LAK gives rhombohedral HgPbSe₂ (space group R-3m) (under 6 GPa) a mean atomic volume of 25.8 Å3/atom. Measurements on AsSb (R-3m) find a volume of 25.35 Å³/atom (diffraction). PET-OMAD-S (machine-learned potential) gives rhombohedral AsSb (space group R3m) a mean atomic volume of 25.0 Å3/atom.